Task: estimate the MACE-MPA-0 (machine-learned potential) result for TaAu (space group Cmme) (at 20 GPa) (remark: doubtful: it relaxed to a cell whose proportions differ from the given one's by over 8%; without LO-TO splitting).
Answer: highest phonon wavenumber at q = 0 (without LO–TO splitting) 171 cm-1

Q: What does DFT (PBEsol) give for MgCa2F6 (space group P-31m) (+3% uniaxial strain along [0001])?
A: The volume per atom is 13.5 Å³/atom.

Q: What does vdW-DF2 give for Mg3ZnGe8 (space group R-3m)?
A: The volume per atom is 23.6 Å³/atom.

Task: estimate the PET-OMAD-S (machine-learned potential) result for ZrTaSi (space group Fmmm, No. 69).
Answer: B0 153 GPa

Q: What does WC give for Sr2NiZnN (space group P4/mmm)?
A: The volume per atom is 19.9 Å³/atom.

Q: What does PET-OMat-S+D3(BJ) (machine-learned potential) give for bismuth selenobromide (space group P2₁/m, No. 11)?
A: The volume per atom is 31.5 Å³/atom.

Q: What does Stillinger-Weber (force field) give for HgCd₃S₃Te (space group R3m, No. 160)?
A: The G_Hill is 29.38 GPa, the aggregate Young's modulus Y (VRH) is 75.05 GPa, the C11 is 95.20 GPa, the C12 is 34.23 GPa, the C13 is 35.28 GPa and the C33 is 105.8 GPa.

Q: What does vdW-DF-cx give for HfV₂PtS₈ (space group C2/m, No. 12)?
A: The magnetic moment per atom is 0.16 μB per atom.

Task: estimate the vdW-DF2 result for Ba4CaTe5 (space group I4/mmm).
Answer: hole effective mass (harmonic mean over directions) 0.438 mₑ

Task: estimate the hybrid DFT (HSE06) result for CuAgSn (space group P4/nmm).
Answer: electronic density of states near the Fermi level (within about 0.2 eV) 0.335 states/eV per atom

Q: What does PBEsol+U give for Gd₆TeO₁₂ (space group R3̄, No. 148)?
A: The maximum local spin moment is 6.845 Bohr magnetons.

Q: What does DFT (PBEsol) give for SnZrI₄Cl₂ (space group P1̄, No. 2)?
A: The ρ is 4.571 g/cm^3, the average nearest-neighbor distance ⟨dNN⟩ is 2.702 Å, the a is 6.965 Å, the lattice constant b is 7.182 Å, the unit cell dimension c is 7.455 Å and the average nearest-neighbor distance for chlorine atoms is 2.464 Å.

Task: estimate the OFR2 result for Fe₂AlB₂ (space group Cmmm, No. 65).
Answer: volume per atom 9.0 Å³/atom
When it is measured, the volume is 9.28 Å³/atom (diffraction).

Q: What does DFT (r2SCAN) give for RhPd₅ (space group P4/mmm, No. 123) (biaxial ε∥ = -3%, (100) plane)?
A: The volume per atom is 14.4 Å³/atom.

Task: estimate the DFT (PBEsol) result for CdMg₄S₄Se (space group I4̄m2, No. 119) (biaxial ε∥ = -3%, (110) plane).
Answer: calculated band-gap energy 2.46 eV

Q: What does AM05 give for Zr₄CN₃ (space group R3̄m, No. 166)?
A: The electronic density of states near the Fermi level (within about 0.2 eV) is 0.307 states/eV per atom.

Task: estimate the hybrid DFT (HSE06) result for Nb₃Pd (space group Cmmm, No. 65) (remark: doubtful: it includes the strain energy of another functional's geometry).
Answer: heat of formation -0.22 eV per atom

Q: What does DFT (PBEsol) give for K₂BaMo₂O₈ (space group R3̄m, No. 166)?
A: The heat of formation is -2.35 eV per atom.

Q: What does BEEF-vdW give for potassium lanthanum sulfide (space group P6₃/mmc, No. 194)?
A: The C13 is 19.15 GPa, the C33 is 58.76 GPa, the C44 is 17.11 GPa, the Poisson's ratio νH in the Hill approximation is 0.258, the longitudinal sound velocity vl (polycrystalline) is 4.418 km/s and the transverse acoustic velocity vT in polycrystalline form is 2.522 km/s.

Q: What does HSE06+BSE give for KInO2 (space group P63/mmc)?
A: The index of refraction n at a wavelength of 589 nm accounting for electron-hole attraction is 2.056.

Q: What does hybrid DFT (HSE06) give for SrNiTeO₆ (space group P312, No. 149)?
A: The heat of formation is -1.49 eV per atom.

Q: What does PET-OMat-S (machine-learned potential) give for VTi₂SiC₄ (space group P3m1, No. 156)?
A: The volume per atom is 12.1 Å³/atom.

Q: What does optB88-vdW give for KSnBrI₂ (space group P2₁/m, No. 11)?
A: The effective mass of electrons is 0.66 mₑ.

Task: estimate the DFT (PBEsol) result for indium bismuthide (space group P4/nmm, No. 129) (biaxial ε∥ = +2.4%, (001) plane).
Answer: a 5.013 Å, unit cell dimension c 4.683 Å, ρ 9.137 g/cm^3, average nearest-neighbor distance ⟨dNN⟩ 3.149 Å, distance from indium to the closest atom in its first coordination shell 3.149 Å and maximum distance from In to its first-shell neighbors 3.741 Å
Experiment gives unstrained InBi (P4/nmm) a = 5.015, c = 4.78 Å.